Calculated properties

* ordered Sc0.5In0.5N (P4/nmm): PBEsol ΔH_f -0.94 eV per atom
* SbScF6 (R-3): r2SCAN hole effective mass (harmonic mean over directions) 1.070 m₀
* beta-mercury(II) sulfide: PET-OMat-S (machine-learned potential) V/N 27.0 Å³ per atom; vs measured: volume = 25.05 Å³/atom (diffraction)
* LaCr2SiGeC (P4mm): rev-vdW-DF2 N(E) within ~0.4 eV of E_F 0.738 states/eV per atom, near-E_F spin polarization 4.97 %, largest atomic spin magnetic moment 1.127 Bohr magnetons
* Fe6ZnSi (iron zinc silicide) (P4/mmm): r2SCAN (remark: doubtful: it relaxed to a cell whose proportions differ from the given one's by over 8%) N(E) within ~0.2 eV of E_F 0.498 states/eV per atom, near-E_F spin polarization -28.30 %, arithmetic mean of the Voigt and Reuss shear moduli 60.96 GPa, VRH-averaged elastic modulus E 163.9 GPa, single-crystal elastic constant C11 233.3 GPa, single-crystal elastic constant C12 138.6 GPa
* BaWN3 (barium tungsten nitride) (C2/m): r2SCAN V/N 16.9 Å³ per atom
* Nb-Mn-Ru-Ir compound NbMnRuIr (F-43m): LDA (remark: doubtful: it includes the strain energy of another functional's geometry) ΔH_f -0.09 eV per atom
* BaCaIn2Al2Te8 (P422), -3% biaxial strain in the (001) plane: DD-PBE0+SOC theoretical direct band gap 1.343 eV
* ordered CsLiSe0.5Te0.5 (P4mm): PBEsol lowest q = 0 optical phonon frequency ν_opt (minus sign if imaginary) 50.37 cm^-1, average high-frequency dielectric constant 4.767, mean long-wavelength refractive index 2.183, birefringence (n_e − n_o) -0.091
* BiSc3Se6 (bismuth scandium selenide) (Pm): rVV10 (remark: without LO-TO splitting) top zone-centre optical mode 268 cm^-1
* Li2NaInI4 (lithium sodium indium iodide) (P2/m): r2SCAN hole effective mass (harmonic mean over directions) 0.794 m₀
* Ti-Ni-Pd compound TiNiPd2 (P4/mmm), at 9 GPa: r2SCAN relative change in volume ΔV/V_0 -3.978 %
* CuAlSiSe4 (I-4): HSE12 Debye temperature from elastic constants 293.8 K
* NaSbSe2 (R-3m), under biaxial strain of +1.5% in the (11-20) plane, other dimensions fixed: MS0 theoretical direct band gap 1.159 eV; vs measured: unstrained NaSbSe2 (Fm-3m): band gap = 1.3 eV (298 K, approximate)
* Cs-Hg compound CsHg2 (Imma): LDA theoretical band-gap energy 0.00 eV
* IrPdO4 (iridium palladium oxide) (Cmmm), (001) biaxial strain, ε = +0.75%: r2SCAN V/N 10.9 Å³ per atom
* Sc-Pd-In compound ScPdIn (Cmcm): r2SCAN N(E) within ~0.2 eV of E_F 0.468 states/eV per atom, Drude ħω_p (rms average over x, y and z) 4.923 eV, ρ_0λ averaged over transport directions 13.53 10⁻¹⁶ Ω m²
* RbBrF2 (P63/mmc), +2% biaxial strain in the (0001) plane: HSE06+BSE lowest direct exciton binding energy 3.763 eV, E_opt (first bright exciton) 3.208 eV
* double perovskite NaBa2O6I: HSE06 ΔH_f -1.83 eV per atom
* Ta-Mo-Pd compound TaMoPd10 (C2/m): PBEsol (remark: without LO-TO splitting) top zone-centre optical mode 235 cm^-1
* MgPb2SnTe4 (magnesium lead tin telluride) (P2/m): LDA V/N 30.2 Å³ per atom
* ScGe2SbSe4S (Cm): r2SCAN+rVV10 conduction-band effective mass 0.26 m₀
* LaPtAlSi2 (lanthanum platinum aluminum silicide) (I4mm): PBEsol single-crystal elastic constant C33 203.5 GPa, single-crystal elastic constant C44 66.53 GPa, Drude ħω_p (rms average over x, y and z) 4.599 eV, unscreened plasma energy in the basal plane 4.996 eV, bare c-axis plasma frequency ω_p,c 3.680 eV, ρ_0λ averaged over transport directions 15.70 10⁻¹⁶ Ω m²
* BeZnSnPbBi4 (I-4): HISS N(E) within ~0.2 eV of E_F 0.051 states/eV per atom